BiGaFe₃Mn₃ in P-6m2, hexagonal by AM05 (remark: doubtful: it includes the strain energy of another functional's geometry) => E_f 0.2 eV atom⁻¹
GaInN₂ in R3m, rhombohedral by PBE+D3(BJ) => computed smallest valence-to-conduction band gap at the same k-point 0.272 eV; vs measured: In0.5Ga0.5N (alloy, wurtzite, P63mc): band gap = 1.75 eV (film, 295 K, optical absorption)
NbW₇ in P-4m2, tetragonal, -0.8% uniaxial strain along [100] by DFT (PBEsol) (remark: doubtful) => average DOS within approximately ±0.2 eV of the Fermi level 0.444 states/eV per atom
ZnAl₂Se₄ (zinc aluminum selenide) in Ama2, orthorhombic by DFT (PBE) => cell volume per atom 25 A^3/atom; vs measured: ZnAl2Se4 (I-4): volume = 23.58 Å³/atom (diffraction)
KI (potassium iodide) in Fm-3m, cubic, at 2 GPa by HSE06@PBE => computed bandgap 5.1 eV; vs measured: KI (Fm-3m) at ambient pressure: band gap = 6.17 eV
CdCl2-type cobalt chloride, +0.8% uniaxial strain along [11-20] by vdW-DF-cx => largest on-site spin moment 2.453 μ_B, energy relative to the unstrained structure -0.048 meV per atom, stress along the uniaxial loading direction (positive for tension) -0.051 GPa; vs measured: unstrained CoCl2 (rhombohedral, R-3m): ordered moment = 3.1 μB (for Co, neutron diffraction)
AlCo₂La₂As in P4mm, tetragonal, +1.5% biaxial strain in the (001) plane, other dimensions held by DFT (PBE) => avg. NN distance rNN 2.647 Å, distance from arsenic to the closest atom in its first coordination shell 2.453 Å, maximum first-shell bond length around arsenic 2.453 Å
SnTa₂ in P6₃/mmc, hexagonal by DFT (PBEsol) => average DOS within approximately ±0.2 eV of the Fermi level 0.825 states/eV per atom
GeSi₃C₃Sn in P3m1, trigonal by PET-OMat-S (machine-learned potential) (remark: without LO-TO splitting) => highest Γ-point phonon frequency 766 cm⁻¹
Al₁₀WNb in P312, trigonal by r2SCAN meta-GGA => E_f -0.2 eV atom⁻¹
c-boron nitride, +2.4% uniaxial strain along [110] by MACE-MPA-0+D3(BJ) (machine-learned potential) => cell volume per atom 6 A^3/atom; vs measured: unstrained BN (F-43m): volume = 5.91 Å³/atom (diffraction)
Ge₂Sc₂S₅ in P-3m1, trigonal by DFT (PBE) => directionally averaged hole effective mass (harmonic mean) 0.536 m₀